Simulation summary

| Crystal | Symmetry | Case | measured | Method | Remark | Result |
|---|---|---|---|---|---|---|
| Sr2CaSnTe2Se2 | P2/m | - | - | DFT-PBEsol | without LO-TO splitting | highest optical phonon frequency at Γ 212 cm⁻¹ |
| CaCdGa$_{3}$ intermetallic | I-4m2, no. 119 | - | - | BEEF-vdW | - | electronic DOS in a window of about ±0.2 eV centered on the Fermi energy 0.244 states/eV per atom |
| LiIrS2 | P-3m1 | - | - | DFT-PBEsol | - | bulk modulus K 80 GPa |
| ZnBaBO$_{3}$F | P-6, no. 174 | +2% (11-20) biaxial strain | - | DFT-r2SCAN | - | calculated minimum direct energy gap 4.631 eV |
| Ir$_{3}$Rh intermetallic | Pm-3m, no. 221 | - | - | DFT-HSE06 | without LO-TO splitting | highest optical phonon frequency at Γ 219 cm⁻¹ |
| ZrAuPb intermetallic | P-6m2, no. 187 | cell parameters taken from ZrAuGa | - | DFT-r2SCAN | - | nearest-neighbor distance averaged over all atoms 2.670 Å; average Pb-site bond length (3 nearest neighbors) 2.557 Å |
| LuGa3SiGe3O14 | C2/m | - | - | SevenNet-0 (machine-learned potential) | - | shear modulus (VRH average) 59.98 GPa; VRH-averaged elastic modulus E 162.9 GPa; highest Gamma-point phonon wavenumber of the calculated cell 880.9 cm⁻¹; ν$_{VRH}$ 0.358; longitudinal sound velocity v$_{l}$ (polycrystalline) 6.512 km/s; transverse acoustic velocity v$_{T}$ in polycrystalline form 3.059 km/s |
| WMoSn intermetallic | I4/mmm, no. 139 | - | - | LDA (VWN) | - | calculated band gap 0.0 eV |
| TaNb$_{2}$W$_{2}$Mo intermetallic | Cmmm, no. 65 | - | - | GAM | - | electronic DOS in a window of about ±0.2 eV centered on the Fermi energy 0.824 states/eV per atom |
| Ag3GeS4 | I-42m | - | - | r²SCAN+SOC | - | calculated band gap 0.0 eV |
| Ir$_{2}$ZnAl intermetallic | P4/mmm, no. 123 | - | - | vdW-DF3-opt2 | - | electronic DOS in a window of about ±0.2 eV centered on the Fermi energy 0.239 states/eV per atom; Fermi velocity averaged over the Fermi surface 9.092 10⁵ m/s |
| InSbO$_{3}$ | R3m, no. 160 | - | - | DFT (LDA) | - | lowest optical phonon frequency at Γ (imaginary shown as negative) 139.7 cm⁻¹ |
| Al3GaN2As2 | Cmm2 | - | - | DFT-PBEsol | - | ΔE$_{f}$ -0.5 eV per atom |
| Y2ScRh3Ni3In3 | Imm2 | - | - | SevenNet-l3i5 (machine-learned potential) | doubtful | ΔE$_{mix}$ vs. F-43m ScRhNiIn and F-43m YRhNiIn -13.97 meV per atom |
| Ru3Cu2Ag | P3m1 | - | - | LDA (VWN) | - | net magnetic moment μ 0.0 μB/atom |
| Ta$_{5}$Mo intermetallic | P2/m, no. 10 | - | - | DFT (LDA) | - | calculated band gap 0.0 eV |
| VTaO$_{4}$ (vanadium tantalum oxide) | F222, no. 22 | - | - | N12 | not the ground state | electronic DOS in a window of about ±0.4 eV centered on the Fermi energy 0.585 states/eV per atom; largest on-site spin moment 1.539 μB |
| Pb3SnSe2Te2 | R3m | - | - | DFT-PBEsol | - | lowest optical phonon frequency at Γ (imaginary shown as negative) 38.21 cm⁻¹; isotropic average of the lattice thermal conductivity tensor at 300 K 1.115 W m-1 K-1; lattice thermal conductivity κ$_{⊥}$ (normal to c) at 300 K 1.075 W m-1 K-1; lattice thermal conductivity in the c direction at 300 K 1.196 W m-1 K-1; Tr(κ$_{L}$)/3 at 300 K with zero isotopic mass variance 1.118 W m-1 K-1 |
| NbPt intermetallic | P4/nmm, no. 129 | cell parameters taken from WPt | - | DFT-r2SCAN | - | electronic DOS in a window of about ±0.2 eV centered on the Fermi energy 0.542 states/eV per atom; Fermi velocity averaged over the Fermi surface 5.586 10⁵ m/s; directionally averaged bare plasma frequency 6.060 eV; Drude ħω_p (ab-plane component) 6.463 eV; Drude ħω_p (c-axis component) 5.162 eV; ρ × λ (directional average) 8.888 10⁻¹⁶ Ω m² |
| V$_{2}$Pd intermetallic | C2/m, no. 12 | - | - | DFT-HSE06 | - | V/N 14 Å^3/atom |
| Ti$_{2}$NbZn intermetallic | Fm-3m, no. 225 | - | - | DFT-PBEsol | without LO-TO splitting | highest optical phonon frequency at Γ 236 cm⁻¹ |
| Ga3AlPSb3 | Cm | +1% biaxial strain in the (010) plane | - | DFT-r2SCAN | without LO-TO splitting | highest optical phonon frequency at Γ 377 cm⁻¹ |
| B1 baria | - | -1% (001) biaxial strain | unstrained BaO (Fm-3m): highest zone-centre phonon 146 cm⁻¹ (infrared TO mode) | DFT-r2SCAN | doubtful: two programs disagree under PBEsol; without LO-TO splitting | highest optical phonon frequency at Γ 128 cm⁻¹ |
| Al$_{4}$Ga$_{2}$P$_{3}$As$_{3}$ | P-4m2, no. 115 | - | - | SOGGA | - | V/N 21 Å^3/atom |